Computed values

At the PET-OMAD-S (machine-learned potential) level, MoGeSi (space group I4mm) shows a mean atomic volume of 14.0 A^3/atom.
At the sX-LDA level, tetragonal lead diselenide (PbSe2) (space group I4/mcm) shows a mean atomic volume of 25.9 A^3/atom.
According to SevenNet-l3i5 (machine-learned potential), tetragonal Ag2Cu (space group I4/mmm) has a mean atomic volume of 16.0 A^3/atom.
At the r2SCAN meta-GGA level, NiAs-type MgTe (space group P63/mmc) (+3% biaxial strain in the (11-20) plane) shows a mean atomic volume of 27.4 A^3/atom. As measured, unstrained MgTe (P63mc) has a volume of 32.42 Å³/atom (diffraction).
At the r2SCAN meta-GGA level, RbPbBr3 (space group Pnma) shows a mean atomic volume of 36.1 A^3/atom.
According to DFT-LDA, tetragonal Sr4TeSe3 (space group P4/mmm) has a mean atomic volume of 30.3 A^3/atom.
At the BEEF-vdW level, ZrTiGe2Sb2 (space group P4mm) shows a mean atomic volume of 20.4 A^3/atom.
According to DFT-LDA, rhombohedral Ge5S4Se (space group R-3m) has a mean atomic volume of 19.0 A^3/atom.
According to SevenNet-0 (machine-learned potential), RuIr3 (space group P-6m2) has a mean atomic volume of 14.4 A^3/atom.
According to vdW-DF3-opt2, orthorhombic lanthanum indate has a mean atomic volume of 14.1 A^3/atom. As measured, LaInO3 (Pnma) has a volume of 13.97 Å³/atom (295 K, diffraction).
At the r2SCAN meta-GGA level, rhombohedral CdZnSn2O6 (space group R3) shows a mean atomic volume of 12.2 A^3/atom.
At the MACE-MPA-0 (machine-learned potential) level, tetragonal lanthanum nickel borocarbide (LaNi2B2C) (space group I4/mmm) shows a mean atomic volume of 11.8 A^3/atom.
At the DFT (PBEsol) level, tetragonal ScMnAsO (space group P4/nmm) (ε_biax = +0.5% in the (001) plane) shows a mean atomic volume of 13.7 A^3/atom.
At the SevenNet-0 (machine-learned potential) level, tetragonal K2AlTlTe4 (space group I-42m) shows a mean atomic volume of 36.0 A^3/atom.
At the DFT (PBEsol) level, hexagonal strontium oxide (SrO) (space group P63/mmc) shows a mean atomic volume of 16.6 A^3/atom. Experimentally, SrO (Fm-3m) has a volume of 17.01 Å³/atom (diffraction).
At the optPBE-vdW level, trigonal Sc2B (space group P-3m1) shows a mean atomic volume of 21.0 A^3/atom.
At the r²SCANh level, rhombohedral potassium hexafluoroosmate(V) (KOsF6) (space group R-3) shows a mean atomic volume of 14.6 A^3/atom. In the lab, it shows a volume of 15.14 Å³/atom (diffraction).
At the HSE06 hybrid DFT level, monoclinic La2Y2PSbBi2 (space group P2/m) (ε_biax = -2.4% in the (100) plane) shows a mean atomic volume of 30.4 A^3/atom.
According to DFT (PBEsol), tetragonal magnesium orthosilicate (Mg2SiO4) (space group I-42d) has a mean atomic volume of 11.0 A^3/atom. Experimentally, Mg2SiO4 (Pnma) has a volume of 10.37 Å³/atom (diffraction).
According to rSCAN, tetragonal MgBe2ZnS4 (space group P-42m) (ε_biax = +1% in the (001) plane) has a mean atomic volume of 17.7 A^3/atom.
According to PET-OMat-S (machine-learned potential), orthorhombic CaCuIn2 (space group Cmcm) has a mean atomic volume of 22.7 A^3/atom. Measurements on CaCuIn2 (Cmcm) find a volume of 22.09 Å³/atom (diffraction).
According to r2SCAN meta-GGA, rhombohedral Cd4ZnS2Te3 (space group R3m) has a mean atomic volume of 29.8 A^3/atom.
According to r2SCAN meta-GGA, orthorhombic InGa4N5 (space group Imm2) has a mean atomic volume of 12.2 A^3/atom.
According to DFT (PBEsol), orthorhombic LaAuOS (space group Cmme) has a mean atomic volume of 18.8 A^3/atom.